| crystal | symmetry | case | experiment | functional | remark | result |
|---|---|---|---|---|---|---|
| half-Heusler ZrCoBi | - | (110) biaxial strain, ε = +1.5% | - | DFT-PBE | doubtful | electron effective mass 1.73 m0 |
| ordered Ta0.25Nb0.75N | Pm, #6 | ε_[010] = -0.5%, uniaxial | - | DFT-PBE | doubtful: the cell may not be fully relaxed | shortest Ta–X distance (X in the first shell) 2.096 Å; maximum distance from Ta to its first-shell neighbors 2.126 Å |
| ordered In0.5Al0.5Sb | P3m1, #156 | - | - | PET-OMat-S (machine-learned potential) | - | mean atomic volume 33.3 A^3/atom |
| ordered Sc0.5Al0.5N | P3m1, #156 | +1.5% axial strain along [0001] at fixed cross-section | - | hybrid DFT (HSE06) | - | calculated minimum direct band gap 4.422 eV |
| ordered Ge0.125Si0.875 | P-43m, #215 | (001) biaxial strain, ε = -2.25% | - | PET-OMat-S (machine-learned potential) | without LO-TO splitting | highest Γ-point phonon frequency 510 1/cm |
| HfTa3Si4 | Pm, #6 | - | - | DFT (r2SCAN) | doubtful: it includes the strain energy of another functional's geometry | formation energy from the elements -0.52 eV/atom |
| D019 trititanium aluminide | - | - | volume = 16.72 Å³/atom (300 K, diffraction) | EAM (force field) | - | mean atomic volume 17.2 A^3/atom |
| Ti3PdSi4 | Pm, #6 | - | - | MACE-MPA-0 (machine-learned potential) | - | formation energy from the elements -0.59 eV/atom |
| RhCoAl2 | Fm-3m | - | - | DFT (r2SCAN) | without LO-TO splitting | highest Γ-point phonon frequency 351 1/cm |
| Mo3VSe4Te4 | Cm, #8 | ε_[100] = +0.5%, uniaxial | - | vdW-DF-C09 | - | DOS near EF (about ±0.4 eV) 0.458 states/eV per atom |
| ScAlO3 | R3c | on the lattice of GaAlO3 | - | DFT (r2SCAN) | - | calculated band gap Eg 5.58 eV |
| ZrHfO4 | P-4m2 | +2% biaxial strain in the (001) plane, other dimensions held | - | GW (G₀W₀@PBEsol) | - | calculated band gap Eg 5.60 eV |
| ordered Mg0.25Zn0.75O | P3m1, #156 | (0001) biaxial strain, ε = +1.5% | - | DFT (r2SCAN) | - | hole eff. mass (directional harmonic avg.) 0.928 m0 |
| ordered ZnSn0.5Ge0.5O3 | R3, #146 | (0001) biaxial strain, ε = -1.5% | - | DFT-PBE | - | hole eff. mass (directional harmonic avg.) 2.470 m0; strain-induced change in total energy 5.804 meV/atom; avg. in-plane stress (+ = tension) -5.846 GPa |
| magnesium oxide | P4_2/mnm, #136 | - | MgO (Fm-3m): volume = 9.34 Å³/atom (diffraction) | PET-OMAD-S (machine-learned potential) | - | mean atomic volume 12.5 A^3/atom |
| MnFe2Co | Pmmm, #47 | - | - | MACE-MPA-0 (machine-learned potential) | - | mean atomic volume 11.6 A^3/atom |
| Ca2Cu | Pnma, #62 | ε_[100] = +3.6%, uniaxial | - | DFT-PBEsol | - | DOS near EF (about ±0.4 eV) 0.787 states/eV per atom; strain-induced change in total energy 2.877 meV/atom |
| mercurous iodide | Pm-3m, #221 | - | HgI (I4/mmm): volume = 35.39 Å³/atom (diffraction) | rev-vdW-DF2 | - | mean atomic volume 30.5 A^3/atom |
| RuCuAl4 | I422, #97 | ε_[110] = -0.5%, uniaxial | - | optB88-vdW | - | mean atomic volume 15.8 A^3/atom |
| HfSnSe4 | I-4 | on the lattice of HfSnS4 | - | DFT-PBE | - | electron effective mass 0.67 m0 |
| SnWO5 | Pmn2_1, #31 | - | - | DFT-PBE | - | formation energy from the elements -1.78 eV/atom |
| zinc-blende GaBi | F-43m | +0.5% uniaxial strain along [110] | - | PET-OMAD-S (machine-learned potential) | - | mean atomic volume 31.7 A^3/atom |
| Zn4SeTe3 | P-4m2 | - | - | DFT-PBE | - | calculated minimum direct band gap 0.990 eV |
| TiWO5 | I4mm, #107 | - | - | DFT-PBE | doubtful | hole eff. mass (directional harmonic avg.) 1.440 m0 |
| cubic silver oxide | Pn-3m, #224 | - | band gap = 1.2 eV | HSE06+D3(BJ) | - | calculated minimum direct band gap 1.120 eV |
| ordered W0.5Mo0.5N | P-3m1, #164 | +0.75% [0001]/[1-100] shear strain | - | PET-OMat-S (machine-learned potential) | - | strain-induced change in total energy 0.562 meV/atom; shear stress σs 2.221 GPa |
| Ge4NH4Br | - | nanosheet | - | revPBE | doubtful | electron affinity χ 3.08 eV |
| ordered PbZr0.5Ti0.5O3 | Fm-3m, #225 | - | - | PBE+U | - | calculated minimum direct band gap 2.524 eV |
| antimony selenide | P6_1, #169 | - | Sb2Se3 (Pnma): smallest direct gap = 1.22 eV | DFT (r2SCAN) | - | calculated minimum direct band gap 1.205 eV |
| ordered InGa0.5Al0.5O3 | P-6m2, #187 | - | - | DFT-PBEsol | - | mean atomic volume 11.3 A^3/atom |
| CoAg | R-3m | at 9 GPa | - | DFT-PBE | - | relative volume change -5.941 % |
| ordered Zr1.5Ti1.5CN2 | Cm, #8 | - | - | r2SCAN+rVV10 | - | calculated band gap Eg 0.00 eV |